DFT results

[r2SCAN+rVV10] r-BN [R3m], at 6 GPa (remark: doubtful): directionally averaged hole effective mass (harmonic mean) = 0.892 m0
[DFT (PBEsol)] MnCsF6 [#166]: atomic volume = 17.2 Å³ per atom
[DFT (r2SCAN)] HfAu2 [I4/mmm], at 3 GPa: DOS near EF (about ±0.2 eV) = 0.474 states/eV per atom, average Fermi velocity = 3.252 10⁵ m/s
[optPBE-vdW] C12H4I4O2S4 [P-1], +1% biaxial strain in the (100) plane: atomic volume = 18.0 Å³ per atom; vs experiment: unstrained C12H4I4O2S4 (P-1): volume 17.76 Å³/atom (300 K, diffraction)